First-principles data

Compound & Symmetry & Case & experimental value & Method & Average volume per atom [A^3/atom] \\
\hline
Mn2As & P4/nmm & -2.4% uniaxial strain along [110] & unstrained Mn2As (P4/nmm): volume 14.86 Å³/atom (diffraction) & MACE-MPA-0 (machine-learned potential) & 13.7 \\
Sc$_{3}$In$_{2}$AlN$_{6}$ & P3m1, no. 156 & (0001)-plane biaxial strain: +1.5% & - & CHGNet 0.3.0+D3(BJ) (machine-learned potential) & 11.3 \\
NaScZr2O6 & I-42m & - & - & PBE & 12.8 \\
CuC$_{5}$N$_{3}$H$_{4}$S & P2$_{1}$, no. 4 & pressurized to 4 GPa & CuC5N3H4S (P21) at ambient pressure: volume 12.08 Å³/atom (293 K, diffraction) & CHGNet 0.3.0+D3(BJ) (machine-learned potential) & 9.1 \\